First-principles data

[optB88-vdW] HfTiTe4 (P2/m) (remark: without LO-TO splitting): highest phonon wavenumber at q = 0 (without LO–TO splitting) = 227 cm-1
[PBEsol] CaGa2S2Te2 (#5) (remark: without LO-TO splitting): highest phonon wavenumber at q = 0 (without LO–TO splitting) = 349 cm-1
[r²SCAN] Ba2MnZn2As2O2 (#139), +1% biaxial strain in the (001) plane, other dimensions held (remark: without LO-TO splitting): highest phonon wavenumber at q = 0 (without LO–TO splitting) = 374 cm-1
[HSEsol+SOC] Cs2GeP2 (#72), -3.6% biaxial strain in the (100) plane, other dimensions held (remark: without LO-TO splitting): highest phonon wavenumber at q = 0 (without LO–TO splitting) = 395 cm-1
[vdW-DF2] Ca6Se3O2 (#12) (remark: without LO-TO splitting): highest phonon wavenumber at q = 0 (without LO–TO splitting) = 302 cm-1
[GFN1-xTB (tight binding)] Ga5AlP4As2 (P3m1), -1% uniaxial strain along [11-20] (remark: without LO-TO splitting): highest phonon wavenumber at q = 0 (without LO–TO splitting) = 385 cm-1
[GFN1-xTB (tight binding)] Pb6SSe5 (#12), -0.5% biaxial strain in the (100) plane (remark: without LO-TO splitting): highest phonon wavenumber at q = 0 (without LO–TO splitting) = 236 cm-1
[MACE-MPA-0 (machine-learned potential)] A-type Gd2O3 (remark: without LO-TO splitting): highest phonon wavenumber at q = 0 (without LO–TO splitting) = 451 cm-1 [experiment: Gd2O3 (Ia-3): highest zone-centre phonon = 569 cm⁻¹ (powder, Raman)]
[PBEsol] PdGe (#198), at 10 GPa (remark: without LO-TO splitting): highest phonon wavenumber at q = 0 (without LO–TO splitting) = 214 cm-1
[HSE06] Ag2In2STe3 (C2), at 1.5 GPa (remark: without LO-TO splitting): highest phonon wavenumber at q = 0 (without LO–TO splitting) = 302 cm-1
[PBEsol] SrO (#186) (remark: without LO-TO splitting): highest phonon wavenumber at q = 0 (without LO–TO splitting) = 444 cm-1 [experiment: SrO (Fm-3m): highest zone-centre phonon = 224.2 cm⁻¹ (TO mode)]
[r²SCAN] CdZn2S3 (#9), at 8 GPa (remark: without LO-TO splitting): highest phonon wavenumber at q = 0 (without LO–TO splitting) = 379 cm-1